Task: estimate the DFT (r2SCAN) result for Y₇ZrW₄N₁₆ [R3̄m].
Answer: elastic shear modulus 91 GPa and Young's modulus of elasticity 236 GPa

In the lab, FeO(OH) (Cmc21) shows a formation enthalpy of -549.6 kJ/mol (at 298 K, by acid-solution calorimetry).
Task: estimate the r²SCAN+rVV10 result for gamma-FeO(OH) [Cmc2₁].
Answer: E_form -1.45 eV per atom

Q: What does DFT (r2SCAN) give for BaCaMgWN₄ [P2₁/c]?
A: The density ρ is 5.91 g/cm3, the energy relative to competing phases is 39 meV per atom and the cohesive energy is 5.26 eV per atom.

Q: What does DFT (PBEsol) give for Ba2HfNbO6 [Fm-3m]?
A: The atomic volume is 13.9 Å³/atom.